Computed values

compound, symmetry, system, method, remark, result, lab value
SnSi4GeC4, Cm, -, N12, -, average DOS within approximately ±0.2 eV of the Fermi level 0.086 states/eV per atom, -
InB3N4, Cm, -, HSE06, -, ΔEf -0.55 eV per atom, -
Y2SiMoO8, I-4, "+2.4% biaxial strain in the (001) plane, other dimensions held", HSE06, -, calculated minimum vertical band gap 3.728 eV, -
Tl3AsSe3, R3m, at 1 GPa, HSE03, -, atomic volume 29.2 Å^3/atom, Tl3AsSe3 (R3m) at ambient pressure: volume = 28.50 Å³/atom (diffraction)
Mn8SeTe7, P3m1, -, HSE06, not the ground state, atomic volume 32.2 Å^3/atom, -
HfZr3Pd2, P4mm, -, r²SCAN, -, atomic volume 19.8 Å^3/atom, -
PtNiCuAl2, Cm, -, PBEsol, -, calculated energy gap 0.00 eV, -
W2Rh, Fd-3m, on the lattice of Cr2Rh, PBEsol+SOC, -, average DOS within approximately ±0.2 eV of the Fermi level 0.514 states/eV per atom, -
SrCuGe, P63/mmc, -, PET-MAD-S 1.6 (machine-learned potential), -, atomic volume 23.3 Å^3/atom, -
ZrW3O8, P1, -, HSE06, doubtful, calculated energy gap 0.32 eV, -
Mn4CoPd, P4/mmm, -, r²SCAN, doubtful: it relaxed to a cell whose proportions differ from the given one's by over 8%, atomic volume 14.7 Å^3/atom, -
GaS, R-3m, +1.5% shear strain between [11-20] and [0001], r2SCAN+D3(BJ), -, elastic strain energy 0.159 meV per atom; σ_shear 0.156 GPa, -